Calculated properties

MACE-MPA-0 (machine-learned potential) run on Mn3NbIn8 (P3m1), under 10 GPa finished: volume = 20 A^3/atom
r2SCAN run on BaMoO4 (I41/a), at 16 GPa finished: volume = 14 A^3/atom
vdW-DF2 run on Nb3In (P4/mmm) finished: volume = 20 A^3/atom; vs experiment: Nb3In (Pm-3n): volume 18.64 Å³/atom (diffraction)
rVV10 run on carbon diselenide (P-3m1) finished: volume = 18 A^3/atom
r2SCAN run on Nb4ZrC4 (I4/m) finished: volume = 13 A^3/atom
PET-OMat-S (machine-learned potential) run on Fe2CoPt3 (Cmmm), under 10 GPa finished: volume = 13 A^3/atom
PBEsol run on MoRuIrO6 (P-3m1), P-3m1 ordered phase, 0% dissimilar pairs finished: volume = 10 A^3/atom
MACE-MPA-0 (machine-learned potential) run on RbIrPO6 (P312) finished: volume = 15 A^3/atom
GFN1-xTB (tight binding) run on Ti3V2N4 (C2/m), under 16 GPa finished: volume = 8 A^3/atom
PET-MAD-S 1.6+D3(BJ) (machine-learned potential) run on MgCd3SeTe3 (R3m) finished: volume = 32 A^3/atom
HSE06+D3 run on ordered PSe1.5S0.5 (Cm) finished: volume = 23 A^3/atom
PBEsol run on Ba3CaHf2Se8 (P-3m1) finished: volume = 32 A^3/atom
PBEsol run on Sr2ZrSnO6 (Pmm2) finished: volume = 14 A^3/atom
PBEsol run on Fe2CoNi5 (Pmmm), -1.2% uniaxial strain along [001] finished: volume = 11 A^3/atom
PBEsol run on La2BiScSe6 (Fm-3m), under 1 GPa finished: volume = 28 A^3/atom
PET-OMat-S (machine-learned potential) run on Pt2CoNiAl6 (Pm), biaxial ε_∥ = +1.5%, (001) plane finished: volume = 15 A^3/atom
HSE06 run on Nb3Mo3PbGe (R3), +1% uniaxial strain along [0001] finished: volume = 17 A^3/atom
LDA run on SrAu2GeTe4 (I222) finished: volume = 29 A^3/atom
PBEsol run on NaAlSe2 (P-3m1) finished: volume = 21 A^3/atom; vs experiment: NaAlSe2 (C2/c): volume 24.88 Å³/atom (diffraction)
PBEsol run on Cs2PoI6 (Fm-3m), biaxial ε_∥ = +3%, (110) plane finished: volume = 47 A^3/atom; vs experiment: unstrained Cs2PoI6 (Fm-3m): volume 45.52 Å³/atom (diffraction)
MACE-MPA-0 (machine-learned potential) run on NbTiN (P4/nmm) finished: volume = 13 A^3/atom
r2SCAN run on Mn14FeSn (Amm2) (remark: doubtful) finished: volume = 15 A^3/atom
GFN1-xTB (tight binding) run on wurtzite InAs (P63mc), +3% uniaxial strain along [0001] finished: volume = 28 A^3/atom; vs experiment: unstrained InAs (F-43m): volume 27.79 Å³/atom (diffraction)
PBEsol run on Sc8Ru6CoRh (Cmmm), +3% uniaxial strain along [010] finished: volume = 16 A^3/atom
r2SCAN run on In3AsS3 (P21/m) finished: volume = 23 A^3/atom
PET-OMat-S (machine-learned potential) run on CdZn6Se7 (R3m) finished: volume = 24 A^3/atom
r2SCAN run on Sc3Ir2Ag3 (P-62m) finished: volume = 18 A^3/atom
r2SCAN+SOC run on ordered Sn0.5Si0.5P (I-42d) finished: volume = 22 A^3/atom
PBEsol run on ordered In0.4Al0.6P (R3m), biaxial ε_∥ = -0.75%, (10-10) plane finished: volume = 22 A^3/atom
MACE-MPA-0 (machine-learned potential) run on magnesium metasilicate (P2_1/c) finished: volume = 11 A^3/atom; vs experiment: MgSiO3 (Pbca): volume 10.42 Å³/atom (diffraction)
r2SCAN run on AgCo4Ni3 (C2/m) finished: volume = 12 A^3/atom
PET-OMat-S (machine-learned potential) run on La2Ni4Al3Si (P-4m2) finished: volume = 17 A^3/atom